First-principles data

formula	space group	case	functional	remark	result	experimental value
NaCuI2	R-3m	-	LDA	-	hole mass (harmonic mean over directions) 0.879 m_e	-
BiSb5Se9	-	isolated sheet, +2.4% uniaxial strain in its plane, at right angles to a shortest lattice vector	LAK	-	electron affinity 4.7 eV	-
W3MoS8	Pmm2	-2.4% biaxial strain in the (010) plane	LDA	-	volume 16 Å³ per atom	-
CrScF5	Immm	-	RPBE	-	magnetic moment 0.6 μB per atom	-
ZrSn3C4	P-43m	+0.5% uniaxial strain along [001]	PBEsol	-	density 6.393 g/cm³; mean distance to the nearest neighbour 2.183 Å; shortest distance from C to its first shell of neighbours 2.180 Å; longest distance from C to its first shell of neighbours 2.189 Å; mean transverse strain -0.179 %	-
boron nitride	P-6m2	-	PBE	-	volume 6 Å³ per atom	BN (F-43m): volume = 5.91 Å³/atom (diffraction)
Sn2PtS5Se	P3m1	+1% uniaxial strain along [0001]	LDA	doubtful: it includes the strain energy of another functional's geometry	energy relative to the unstrained cell 0.760 meV/atom	-
NaY2FeO6	R-3	+3% uniaxial strain along [0001], other dimensions held	HSE06	-	largest spin moment on one atom 2.721 μB	-
Rb4GaVF12	P-3m1	+1.5% uniaxial strain along [0001]	HSE06	-	computed smallest direct gap 2.831 eV	-
beta-trigermanium tetranitride	-	+1.2% biaxial strain in the (0001) plane	PBEsol	-	strain normal to the (0001) plane -0.554 %	-
Hf4PdCd	C2/m	-3% uniaxial strain along [010]	SevenNet-l3i5 (machine-learned potential)	-	energy relative to the unstrained cell 2.602 meV/atom; uniaxial stress, positive in tension -1.296 GPa	-
In2Al3NP4	Cm	+2% biaxial strain in the (010) plane, other dimensions held	HSE06@PBE	-	computed band gap 1.1 eV	-
CuGeO2	Cmc21	-1% biaxial strain in the (001) plane	PBE	-	density of states within about 0.2 eV of the Fermi level 0.321 states/eV per atom; energy relative to the unstrained cell 1.843 meV/atom; mean in-plane stress, positive in tension -2.298 GPa	-
MgO	Fm-3m	+3% biaxial strain in the (111) plane	r2SCAN	-	volume 10 Å³ per atom	unstrained MgO (Fm-3m): volume = 9.34 Å³/atom (296 K, diffraction)
KNaS	Pnma	-	PBEsol	-	density 2.130 g/cm³; mean distance to the nearest neighbour 2.921 Å; lattice constant a 7.707 Å; lattice constant b 4.578 Å; lattice constant c 8.320 Å; mean distance from the S site to its 9 nearest neighbours 3.065 Å	a = 7.703, b = 4.604, c = 8.293 Å (cell quoted from ICSD 62658, on the paper's own axes)
caesium hexafluoronickelate(IV)	Fm-3m	-	PBE	-	volume 21 Å³ per atom	-
LaScO3	P3m1	on the lattice of GdScO3	PBEsol	-	mean distance to the nearest neighbour 2.149 Å; mean distance from the La site to its 7 nearest neighbours 2.390 Å	-
VNbCSi	R3m	-	PBE	-	computed band gap 0.0 eV	-
Al2PBi	R3m	-	PET-OMAD-S (machine-learned potential)	-	formation energy -0.1 eV per atom	-
Al5P3As2	I-4m2	-	PBEsol	-	computed smallest direct gap 1.487 eV	-
perovskite potassium zinc trifluoride	Pm-3m	-0.75% uniaxial strain along [001]	r2SCAN	-	energy relative to the unstrained cell 0.341 meV/atom; uniaxial stress, positive in tension -0.967 GPa	-
PdTaNbS6	-	isolated sheet	LDA	-	formation energy -1.0 eV per atom	-
Sr2TiSnO6	Fm-3m	+3% uniaxial strain along [110]	PBE	-	computed band gap 3.0 eV	-
PbNbO3	Pm-3m	-2.4% biaxial strain in the (001) plane	PBE	-	density of states within about 0.2 eV of the Fermi level 0.364 states/eV per atom	-
Sn2GeSi5	Cm	-	LDA	without LO-TO splitting	highest zone-center phonon 455 cm⁻¹	-
zirconium(IV) selenide	-	isolated sheet	PBE	-	computed smallest direct gap 1.126 eV	-
ReFePt2	Pmmm	on the lattice of MnFePt2	r2SCAN	-	magnetic moment 0.0 μB per atom	-
potassium iodide	Fm-3m	-0.5% uniaxial strain along [110]	PET-MAD-S 1.6 (machine-learned potential)	-	energy relative to the unstrained cell 0.043 meV/atom; uniaxial stress, positive in tension -0.065 GPa	-
LiCaTiH6	F-43m	-	HSE06	-	largest spin moment on one atom 0.741 μB	-
CuTiO2	R-3m	+4.5% biaxial strain in the (0001) plane	PBE	-	density of states within about 0.2 eV of the Fermi level 0.817 states/eV per atom; mean Fermi velocity 2.010 10⁵ m/s	-
B2 nickel monoaluminide	-	-	BLYP	-	density of states within about 0.2 eV of the Fermi level 0.428 states/eV per atom; mean Fermi velocity 7.006 10⁵ m/s	-
SbAs7	Pm	+0.5% biaxial strain in the (100) plane	LDA	doubtful	density of states within about 0.2 eV of the Fermi level 0.104 states/eV per atom	-